We ran optB88-vdW on GaAlN2 (P3m1) ((0001) biaxial strain, ε = -2.4%) and found that its directionally averaged hole effective mass (harmonic mean) is 0.575 m_0, its strain-induced change in total energy is 17.55 meV per atom and its average in-plane stress (tensile positive) is -11.23 GPa. We ran DFT (PBEsol) on KAu2 (P6/mmm) and found that its electron-phonon resistivity at 300 K is 12.2 μΩ·cm. In experiments on CdS (F-43m), the volume is 24.81 Å³/atom (diffraction). When cubic CdS (F-43m) is calculated with r2SCAN meta-GGA, the V/N is 25.5 Å³ per atom. Experimentally, unstrained Rb (bcc, Im-3m) has a resistivity of 12.5 μΩ cm (293 K) and a resistivity of 12.5 μΩ cm (293.15 K). We ran DFT (PBEsol) on bcc Rb ((001)-plane biaxial strain: +1.6%, cell clamped out of plane) and found that its ρab (phonon-limited, 300 K) is 15.99 μΩ·cm, its phonon-limited resistivity along the c axis at 300 K is 16.61 μΩ·cm, its electron-phonon coupling parameter is 0.189 and its electronic mean free path ℓ at 300 K is 16.45 nm. In the lab, Cs2ZrCl6 (Fm-3m) shows a volume of 31.31 Å³/atom (diffraction). We ran r2SCAN meta-GGA on vacancy-ordered double perovskite Cs2ZrCl6 and found that its V/N is 32.0 Å³ per atom. We ran DFT (PBE) on NbCo2Al (P4/mmm) and found that its electronic DOS in a window of about ±0.2 eV centered on the Fermi energy is 0.756 states/eV per atom and its mean Fermi speed is 3.712 10⁵ m/s. In experiments on unstrained MgF2 (P42/mnm), the volume is 10.88 Å³/atom (diffraction). We ran DFT (PBEsol) on rutile MgF2 (P4_2/mnm) (uniaxial strain ε = -2% along [001]) and found that its V/N is 10.9 Å³ per atom. When rocksalt MgSe is calculated with MACE-MPA-0+D3(BJ) (machine-learned potential), the V/N is 19.9 Å³ per atom. We ran DFT (PBEsol) on ScGaN2 (P3m1) ((0001) biaxial strain, ε = +1%) and found that its calculated electronic band gap is 2.00 eV. We ran DFT (PBE) on SrGaSnH (P3m1) and found that its calculated Eg (direct) is 0.389 eV. When unstrained ZnAl2Se4 (I-4) is measured, the band gap is 3.52 eV (13 K, optical energy gap). We ran HSE06@PBE on defect chalcopyrite ZnAl2Se4 (at the lattice parameters of CdAl2Se4) and found that its calculated Eg (direct) is 2.857 eV. We ran rigid-ion Morse (force field) on TiSiO4 (F-43m) (remark: without LO-TO splitting) and found that its top zone-centre optical mode is 1058 1/cm. Experimentally, unstrained Ag (Fm-3m) has a plasma energy of 9.1 eV (Drude, interband term separate). We ran r2SCAN meta-GGA on Ag (under +3% shear between [110] and [001]) and found that its electronic DOS in a window of about ±0.2 eV centered on the Fermi energy is 0.256 states/eV per atom, its mean Fermi speed is 14.69 10⁵ m/s, its unscreened plasma energy averaged over polarisation directions is 9.329 eV, its ρ × λ (directional average) is 8.521 10⁻¹⁶ Ω m² and its shear component of the stress tensor is 0.787 GPa. When AgCu2Al (P-3m1) is calculated with DFT (PBEsol), the formation energy per atom is -0.02 eV atom⁻¹. We ran rev-vdW-DF2 on Ge2STe (R3m) ((0001) biaxial strain, ε = +0.5%) and found that its G_Hill is 21.78 GPa, its Young's modulus E in the Hill approximation is 55.06 GPa, its elastic tensor component C11 is 97.50 GPa, its elastic tensor component C12 is 26.66 GPa and its elastic tensor component C13 is 23.21 GPa. We ran DFT (PBEsol) on K2HCl (P4/mmm) and found that its V/N is 27.4 Å³ per atom.